With DFT (r2SCAN), we obtain for a Nb₂TaB₂(100) slab (space group P4/mbm) a WF of 3.87 eV. With DFT (r2SCAN), we obtain for Na2Gd3VW4O20 (space group I-4) a bulk modulus B of 91 GPa. With DFT (r2SCAN), we obtain for Bi₂O₃ (space group Pa3̄) a high-frequency dielectric constant of 5.22, a minimum optical vibrational frequency of 25 cm⁻¹, a highest zone-centre phonon wavenumber with the longitudinal-optical (LO) correction of 658 cm⁻¹, a width of the range with a negative dielectric constant within the 30–330 cm⁻¹ window of 106 cm⁻¹ and a lowest IR-active phonon frequency of 44 cm⁻¹. With HSE06+D3, we obtain for HfCl₂ (space group P6₃/mmc) an atomic volume of 19.9 Å^3/atom. Calculations on ZrPbSi₂Se₆ (space group P312) with r2SCAN+rVV10 yield a calculated Eg of 1.50 eV. Calculations on an Al₄SbAs₃(311) slab (space group P4̄3m) with r2SCAN+rVV10 yield a surface energy γ of 1.09 J/m^2. Calculations on MoLi₄O₅ (space group C2/c) with r2SCAN+U yield a rigidity modulus of 42 GPa and a modulus of elasticity in tension of 106 GPa. Calculations on LuPd2Ag2 (space group C2/m) (spin-orbit: if heavy) with the Boltzmann equation for a metal (r2SCAN, scaled by Ziman's formula, with PBEsol's spin-orbit correction) yield an electrical resistivity due to phonon scattering at 77 K in the Ziman approximation, using r2SCAN with any correction for spin-orbit interaction of 2.12 uOhm cm. With DFT (r2SCAN), we obtain for SnHfZn₂N₄ (space group Pc) a calculated direct band gap of 2.27 eV. Calculations on ScCoI (space group F4̄3m) with DFT (r2SCAN) yield a magnetic moment of 0.20 μ_B/atom. With r2SCAN+rVV10, we obtain for a Cd₂Cs₄GeSiTe₈(112̄) slab (space group Cc) a surface energy γ of 0.24 J/m^2. Calculations on Ge3Se2 (space group P-3m1) with r2SCAN+rVV10 yield an atomic volume of 24.7 Å^3/atom. With DFT (r2SCAN), we obtain for Ge9Si (space group Cmcm) a magnetic moment of 0.00 μ_B/atom. With DFT (r2SCAN), we obtain for a Cd₄OS₃(110) slab (space group Pmn2₁) a surface energy γ of 0.46 J/m^2. Calculations on KBiC₂O₆ (space group P2₁) with rev-vdW-DF2 yield a density of 4.13 g/cm³ and an E_compound − E_competing phases of 14 meV/atom. Calculations on tetradymite-type Sb₂Te₂Se (space group R3̄m) with hybrid DFT (HSE06) (remark: without spin-orbit coupling) yield a calculated Eg of 0.36 eV. In experiments on it, the band gap is 0.34 eV (296 K, optical transmission). Calculations on KIn3S5 (space group R32) with r2SCAN+rVV10 yield a calculated Kane energy at the minimum direct band gap of 0.92 eV. Calculations on Heusler InAu₂La (space group Fm3̄m) with DFT (r2SCAN) yield a formation energy of -0.76 eV atom⁻¹. With DFT (r2SCAN), we obtain for Nb₆Mg₂YbO₁₁ (space group P3̄m1) a rigidity modulus of 93 GPa and a modulus of elasticity in tension of 241 GPa. Calculations on cubic MoLiCsO₄ with DFT (r2SCAN) yield a magnetic moment of 0.00 μ_B/atom. With TASK, we obtain for Zn₃BaS₄ (space group I4̄2m) a calculated offset of the lowest direct gap above the band gap from the TASK meta-GGA of 0.00 eV. With r2SCAN with independent particles and HSE06's gap, at long wavelengths, we obtain for CuSbTeSe (space group P2₁/m) a zero-frequency birefringence at the independent-particle level of 0.604 and a zero-frequency IPA refractive index n(0) of 3.85. Calculations on an IrPd₃NaCs₂Te₆(0001) slab (space group R3̄m) with r2SCAN+rVV10 yield a surface energy γ of 0.34 J/m^2. With hybrid DFT (HSE06), we obtain for Be₂GeO₄ (space group I4̄2d) a calculated Eg of 5.90 eV. Calculations on pyrite CoS₂ (start: PBEsol) with G₀W₀@PBEsol yield an inelastic lifetime τ of 2 eV electrons from PBEsol-based G0W0 of 4.1 fs, an inelastic mean free path λ for electrons at 2 eV from one-shot GW with a PBEsol starting point of 0.8 nm, a hole lifetime at 2 eV (G0W0 on PBEsol) of 3.8 fs, a hole inelastic mean free path at 2 eV (G0W0 on top of PBEsol) of 0.4 nm, an inelastic mean free path λ for electrons at 5 eV from one-shot GW with a PBEsol starting point of 1.2 nm and a PBEsol-based G₀W₀ electron inelastic mean free path ratio (majority over minority spin) at 2 eV of 1.4. Calculations on MoCrAl₂O₆ (space group P3̄m1) with r2SCAN+U yield a rigidity modulus of 105 GPa and a modulus of elasticity in tension of 273 GPa. With hybrid DFT (HSE06), we obtain for 1T-PtS₂ a calculated Eg of 1.23 eV. In the lab, it shows a band gap of 0.7 eV (powder, quoted from Hulliger). With rev-vdW-DF2, we obtain for CsBi(CO3)2 (space group P21) a density of 4.81 g/cm³ and an E_compound − E_competing phases of 29 meV/atom. With DFT (r2SCAN), we obtain for HfB₂O₅ (space group Pbcn) an atomic volume of 11.5 Å^3/atom. With DFT (PBEsol), we obtain for AlCu₃ (space group I4/mmm) an atomic volume of 11.9 Å^3/atom. Calculations on CuCOBF₄ (space group R3m) with r2SCAN+U+rVV10 yield a calculated direct band gap of 4.75 eV. With HSE06+D3, we obtain for Sn₃LaNaTe₅ (space group R3m) a calculated direct band gap of 1.05 eV, a density of 6.11 g/cm³ and an E_compound − E_competing phases of 31 meV/atom.